compound	symmetry	system	theory	remark	result	experiment
NbWTe4	No. 31	(100)-plane biaxial strain: -1.2%	PBE+D3(BJ)	-	density of states within about 0.4 eV of the Fermi level 0.366 states/eV per atom; mean in-plane stress, positive in tension -1.569 GPa	-
LuVO3	Imma	-	DFT (PBEsol)	-	volume 11 Å³/atom	-
GaAl3N4	P-43m	+5.4% shear strain between [001] and [110]	DFT (r2SCAN)	without LO-TO splitting	highest zone-center phonon frequency 739 cm-1	-
NbO2 (niobium dioxide)	No. 205	-	DFT (PBEsol)	-	volume 11 Å³/atom	NbO2 (I41/a): volume 11.71 Å³/atom (diffraction)
Ta2NbVO10	No. 6	at p = 4.5 GPa	DFT (PBE)	-	computed band gap 1.4 eV	-
ErCuSn	No. 216	-	DFT (PBEsol)	-	net magnetic moment 0.9 μB/atom	-
MnRh	No. 221	-	revPBE	-	volume 14 Å³/atom	volume 14.10 Å³/atom (diffraction)
TiVSi4	No. 38	-	DFT (PBE)	-	formation energy -0.4 eV/atom	-
Pb3Ge2Se5	No. 166	at p = 2 GPa	DFT (PBEsol)	-	volume 25 Å³/atom	-
PdAu2Sn2Sb	No. 115	-	DFT (LDA)	-	density of states within about 0.2 eV of the Fermi level 0.399 states/eV per atom	-
BiSbSeTe2	No. 8	(001) in-plane biaxial strain of +2%, no out-of-plane cell relaxation	PBE+D3(BJ)	-	computed band gap 0.3 eV	-
Mg2AsI	No. 160	(0001)-plane biaxial strain: -1.5%	DFT (LDA)	-	computed band gap 0.8 eV	-
PbSe (lead selenide)	-	ultrathin sheet, same cell size and shape as SnSe	WC	-	electron affinity 3.1 eV	-
PbHgSe2	-	ultrathin sheet, +1.5% in-plane biaxial strain	DFT (r2SCAN)	-	hole mass (harmonic mean over directions) 1.019 m_e; energy relative to the unstrained cell 3.536 meV/atom; mean in-plane stress, positive in tension 0.957 N/m	-
PbFe2HfO6	No. 146	-	DFT (PBEsol)	-	largest spin moment on one atom 3.674 μB	-
MgZn5O6	No. 8	-	DFT (PBE)	-	lattice constant a 11.99 Å; lattice constant b 3.294 Å; lattice constant c 7.762 Å; density 5.004 g/cm³; mean distance to the nearest neighbour 1.997 Å; β of the conventional cell 104.6 °	-